DFT results

Within hybrid DFT (HSE06), SnO₂ (#136) (on the lattice of TiO2) is found to have a computed band gap of 4.50 eV. In experiments on SnO2 (P42/mnm), the band gap is 3.7 eV (n-type). anti-K2NiF4-type Ca₄As₂O (-1% uniaxial strain along [001]) was studied in HSE06@PBE, where its computed band gap equals 2.02 eV. IrPtGe2 (Pmn21) was studied in rev-vdW-DF2, where its computed band gap equals 0.00 eV. Within HSE06@PBE, chalcopyrite ZnGeAs₂ (-0.5% biaxial strain in the (110) plane) is found to have a computed band gap of 0.95 eV. In the lab, unstrained ZnGeAs2 (chalcopyrite, I-42d) shows a band gap of 1.15 eV (at Γ). C₃Si (#160) was studied in HSE06@PBE, where its computed band gap equals 2.44 eV. Within DFT-PBEsol, SnSi₅C₆ (#146) (-1.6% biaxial strain in the (0001) plane) is found to have a computed band gap of 2.00 eV. Within DFT (LDA), PbSiC₂ (#115) (on the lattice of SnSiC2) is found to have a computed band gap of 1.20 eV. Within HSE06@PBE, LiBiO₃ (#167) (on the lattice of LiNbO3) is found to have a computed band gap of 2.50 eV. In experiments on unstrained LiBiO3 (Pccn), the optical gap is 1.8 eV (diffuse reflectance). A sheet of TaPbSe2S2 was studied in DFT (r2SCAN), where its computed band gap equals 0.00 eV. BaFe₂P₂I₂ (#71) (spins alternating (001) planes) was studied in DFT-PBEsol, where its computed band gap equals 0.00 eV. Within r2SCAN+D3(BJ), RbAuSe (#63) (+3% shear strain between [001] and [010]) is found to have a computed band gap of 2.07 eV. MgLa₆Al (#123) was studied in DFT (r2SCAN), where its computed band gap equals 0.00 eV. NiCu₅ (#123) (+1% uniaxial strain along [100]) was studied in DFT (r2SCAN), where its computed band gap equals 0.00 eV. HfTa2Nb4N7 (Cm) (+0.5% biaxial strain in the (001) plane) was studied in vdW-DF-C09, where its computed band gap equals 0.00 eV. LaPb₂TaO₆ (#148) was studied in WC, where its computed band gap equals 2.72 eV. ordered YIn₀.₅Ga₀.₅O₃ (#187) (at 3 GPa) was studied in revPBE, where its computed band gap equals 2.26 eV. Pb2Cd2SnTe5 (R3m) was studied in WC, where its computed band gap equals 0.00 eV. Within PBE0+D3(BJ), ordered Ba₀.₅Sr₀.₅Hf₀.₅Ti₀.₅O₃ (#47) (-2% uniaxial strain along [001]) is found to have a computed band gap of 4.65 eV. Within RPBE, an isolated sheet of ordered Bi₂Se₁.₅S₁.₅ is found to have a computed band gap of 1.20 eV. BN (F-43m) was studied in HSE06@PBE, where its computed band gap equals 5.86 eV. Experiment gives it a band gap of 6.0 eV (cubic (zincblende), indirect). Within PBE+rVV10L, Zr3GeO8 (C2/m) is found to have a computed band gap of 2.17 eV. SiC (#51) (at 4 GPa) was studied in r2SCAN+D4, where its computed band gap equals 0.00 eV. In experiments on SiC (6H, P63mc) at ambient pressure, the band gap is 3.0 eV (indirect). Within HSEsol, Zn4SnSiO8 (F-43m) (+3.6% shear strain between [110] and [001]) is found to have a computed band gap of 3.13 eV. Within vdW-DF-cx, GeSi₂N₄ (#6) (+2% biaxial strain in the (001) plane, other dimensions held) is found to have a computed band gap of 2.92 eV. Within PBE0@PBE, SnPt2S3Se3 (P3m1) is found to have a computed band gap of 1.59 eV. Within DFT-PBEsol, SnSi₂ (#156) (remark: doubtful: the gap is so narrow that the bands may be crossed or inverted) is found to have a computed band gap of 0.06 eV. HgZnSe2 (P3m1) was studied in HSE03, where its computed band gap equals 0.64 eV. brucite-type CdH₂O₂ was studied in hybrid DFT (HSE06), where its computed band gap equals 3.15 eV. Experiment gives CdH2O2 (P-3m1) a band gap of 4.45 eV (nanostructure, 40 nm, optical absorption). Within HSE06@PBE, Li₈HfO₆ (#148) (+1.6% biaxial strain in the (0001) plane, other dimensions held) is found to have a computed band gap of 7.12 eV. ordered In₀.₅Ga₁.₅O₃ (#8) was studied in hybrid DFT (HSE06), where its computed band gap equals 3.30 eV. Measurements on In0.5Ga1.5O3 (alloy) find a band gap of 4.55 eV (film). Within PBE0, ordered Mg₀.₅Cd₀.₂₅Zn₀.₂₅O (#25) is found to have a computed band gap of 3.60 eV. Within GW (G0W0 from PBE), Al₃PAs₂ (#156) is found to have a computed band gap of 1.97 eV.